Compound, Space group, Case, Functional, Remark, Result, lab value
SrCaO2, R-3m, "As substituting for O, 1 in 14", HSE06, -, computed widest gap near the Fermi level 1.828 eV; computed gap between filled and empty levels 1.068 eV; net spin moment of the cell 1 μB; largest spin moment on one atom 0.366 μB, -
SnPbSSe, -, sheet, HSE06@PBE, -, computed widest gap near the Fermi level 1.670 eV; computed gap between filled and empty levels 1.670 eV, -
wurtzite CdS, P63mc, -, HSE06@PBE, -, computed widest gap near the Fermi level 2.178 eV; computed gap between filled and empty levels 2.178 eV, band gap = 2.42 eV (hexagonal)
MgZnO2, C2/m, "In substituting for Zn (site 2 of 2), 1 in 9", PBEsol+D3(BJ), -, computed widest gap near the Fermi level 1.852 eV; computed gap between filled and empty levels 0.000 eV, "Mg0.5Zn0.5O (alloy): band gap = 4.5 eV (film, metastable solid solution)"
rutile SnO2, -, "Cl dopant on an O site, 1 of 32 replaced", LDA, -, computed widest gap near the Fermi level 0.407 eV; computed gap between filled and empty levels 0.000 eV, "undoped SnO2 (rutile, P42/mnm): band gap = 3.5 eV"
Mg3CdHg5Zn3S12, "P31m, no. 157", "neutral S vacancy (site 4 of 6), calculated in a cell of 24 atoms", HSE06@PBE, -, computed widest gap near the Fermi level 2.084 eV; computed gap between filled and empty levels 2.084 eV, -
cubic Y2O3, Ia-3, -, PBEsol, -, computed widest gap near the Fermi level 4.112 eV; computed gap between filled and empty levels 4.112 eV, band gap = 5.6 eV (cubic)
Ge3Si3N8, "Imm2, no. 44", "neutral O interstitial, calculated in a cell of 28 atoms", HSE06@PBE, -, computed widest gap near the Fermi level 2.350 eV; computed gap between filled and empty levels 2.350 eV, -
MgO, "Fm-3m, no. 225", "neutral Mg vacancy, calculated in a cell of 54 atoms", LDA, "doubtful: the moment doesn't fit the electron count, so bands are partly filled on this k-mesh", computed widest gap near the Fermi level 5.046 eV; computed gap between filled and empty levels 0.000 eV, undoped MgO (Fm-3m): band gap = 7.77 eV (reflectance)
Mg3Zn3S5Se, "P3m1, no. 156", "neutral Zn-on-Mg antisite defect (site 3 of 3), calculated in a cell of 36 atoms", HSE06@PBE, -, computed widest gap near the Fermi level 2.859 eV; computed gap between filled and empty levels 2.859 eV, -
CaPbS2, "R-3m, no. 166", "Sc dopant on a Ca site, 1 of 7 replaced", PBEsol, -, computed widest gap near the Fermi level 1.513 eV; computed gap between filled and empty levels 0.000 eV, -
AlB5N6, Cm, -, r2SCAN, -, computed widest gap near the Fermi level 2.820 eV; computed gap between filled and empty levels 2.820 eV, -